{"formula": "Ba3MgTa2O9", "sg": "P-3m1", "xc": "r2SCAN", "E_f [eV/atom]": -3.31}
{"formula": "Cu2 S2 Se2 Si1 Zn1", "sg": "#5", "case": "Nb-on-Cu substitution (NbCu)", "xc": "the study of a defect (r²SCAN, against HSE06's band edges)", "defect formation energy E_f (EF at midgap, most favorable chemical potentials) [eV]": 4.09}
{"formula": "Ag8RuSb7S8", "sg": "P1", "xc": "r²SCAN+rVV10", "bulk modulus B [GPa]": 36}
{"formula": "Hf3 O8 Sn1", "sg": "#1", "xc": "HSEsol", "computed bandgap [eV]": 5.35}
{"formula": "zinc-blende GaSb", "xc": "HSE06+D3", "computed smallest valence-to-conduction band separation at the same k-point [eV]": 1.11, "computed SOC-corrected band gap [eV]": 0.86, "mass density [g/cm3]": 5.75, "energy relative to competing phases [meV/atom]": -186, "measured": "band gap 0.81 eV (zincblende, 4 K), band gap 0.67 eV (direct), density 5.6 g/cm³ (zincblende, 300 K)"}
{"formula": "Mn3 O6 W1", "sg": "#148", "xc": "r²SCAN+U", "lowest zone-centre optical mode frequency [1/cm]": 75}
{"formula": "Ca1 O3 Sb1", "sg": "#4", "case": "spin polarisation off", "xc": "r2SCAN", "computed smallest valence-to-conduction band separation at the same k-point [eV]": 2.91}
{"formula": "Ho2 Sb4 Zn1", "sg": "#115", "xc": "r²SCAN+rVV10", "V/N [Å³ per atom]": 25.6}
{"formula": "As2 Yb1 Zn2", "sg": "#164", "xc": "r2SCAN", "mass density [g/cm3]": 7.42, "energy relative to competing phases [meV/atom]": -69, "crystal binding energy relative to isolated atoms [eV/atom]": 2.94}
{"formula": "NbTe2", "sg": "P21/m", "case": "no spin", "xc": "r²SCAN+rVV10", "V/N [Å³ per atom]": 27.5, "measured": "NbTe2 (C2/m): volume 26.20 Å³/atom (diffraction)"}
{"formula": "Be1 Te2 Zn1", "sg": "#122", "case": "species: H2O O2", "xc": "r2SCAN", "energy release (−ΔE) on reactive uptake of H₂O [eV per molecule]": 2.53, "first-step H₂O uptake by mass [%]": 5.5, "energy release (−ΔE) on reactive uptake of O₂ [eV per molecule]": 10.03, "first-step O₂ uptake by mass [%]": 4.9}
{"formula": "Mn1 O4 W1", "sg": "#13", "xc": "r²SCAN+rVV10", "E_f [eV/atom]": -2.34, "measured": "formation enthalpy -1305 kJ/mol (monoclinic, 298 K)"}
{"formula": "As1 Pd8 Sn2", "sg": "#123", "xc": "r2SCAN", "mass density [g/cm3]": 10.89, "energy relative to competing phases [meV/atom]": -5, "crystal binding energy relative to isolated atoms [eV/atom]": 4.33, "D(EF) [per eV per atom]": 0.41}
{"formula": "Ti3Ga2N", "sg": "P4132", "case": "interstitial C", "xc": "r2SCAN", "binding energy for single-C insertion [eV]": -2.46, "effective volume of one added carbon atom [Å3]": 13.6, "change in total magnetic moment of the cell on adding one C atom [Bohr magnetons]": 0.00}
{"formula": "Na2ReO3", "sg": "P63/mcm", "xc": "r2SCAN", "E_f [eV/atom]": -1.85}
{"formula": "In3 Nd2 Rh4", "sg": "#64", "case": "(150) face", "xc": "r2SCAN", "work function [eV]": 3.68}